First-principles data

[PBEsol] (010)-oriented MnSbS2Cl surface in Pnma, No. 62, 3.8 Å film (remark: not the ground state): surface energy = 0.26 J/m2
[r2SCAN+D3(BJ)-ATM] delta-Pd2Al3: density of states within about 0.4 eV of the Fermi level = 0.220 states/eV per atom
[r²SCAN] SiS2, (010) thin film, about 12 Å thick, with Te for the outermost S: electron affinity = 3.90 eV
[r²SCAN] Pd3Ag2Sn in C2/m, Pt substituting for Pd (next to 6 Ag, 4 Pd and 2 Sn), 1 in 18: density of states within about 0.4 eV of the Fermi level = 0.282 states/eV per atom
[r²SCAN] Ti2InN in R-3m, (11-20) surface, 6.1 Å film: mean distance to the nearest neighbour = 2.237 Å, distance between the film's outermost nuclei = 4.881 Å, shortest distance between two atoms = 1.948 Å
[HSE06] ordered In0.75Al0.25P0.5Sb0.5 in Pm, No. 6, substitutional tin on the phosphorus site (SnP) (next to 1 Al and 3 In), 1 in 8: substitution energy = 1.71 eV
[PBEsol] Pb6S2SeTe3 in C2, neutral Te interstitial, 36-atom cell, from the pure elements: defect formation energy = 2.14 eV
[r2SCAN+SOC] Hf2Si in P-62m, No. 189: volume = 18.8 Å³/atom
[r²SCAN] Pd2Si in P4/nmm, No. 129, neutral palladium-on-silicon antisite defect (PdSi), 24-atom cell: mean outward shift of the defect site's first shell of neighbours = 0.140 Å, largest shift of a host atom = 0.354 Å
[MS0] Nb2SiC in P63/mmc: density of states within about 0.4 eV of the Fermi level = 0.362 states/eV per atom
[SG4] CuAl7 in Fm-3m, No. 225, neutral vacant aluminum site (VAl) (next to 10 Al and 2 Cu), 64-atom cell: density of states within about 0.4 eV of the Fermi level = 0.393 states/eV per atom
[HSE06] Ti6Pb2O in P-3m1, (10-10) surface, 5.1 Å film: work function = 4.02 eV
[HSE06] cubic antiperovskite Ca3GeO in Pm-3m, Ba substituting for Ca, 1 in 21: theoretical widest gap near the Fermi level = 0.360 eV, theoretical gap between filled and empty levels = 0.360 eV; vs lab value: Ca3GeO (Imma): optical gap = 0.8 eV (from a Tauc plot for a direct gap, at room temperature, by diffuse reflectance, on a pressed powder)
[r²SCAN] MgHg2Se3 in Imm2, (100) surface, 4.3 Å film: electron affinity = 3.93 eV
[r2SCAN+D3(BJ)] HfTiVSe6 in Cm, No. 8: density of states within about 0.2 eV of the Fermi level = 0.390 states/eV per atom, spin polarisation near the Fermi level = 61.35 %, largest spin moment on one atom = 1.464 μB
[HSE06] AlN in F-43m, Pd substituting for Al, 1 in 27: theoretical gap between filled and empty levels = 1.624 eV, net spin moment of the cell = 3 μB, largest spin moment on one atom = 1.161 μB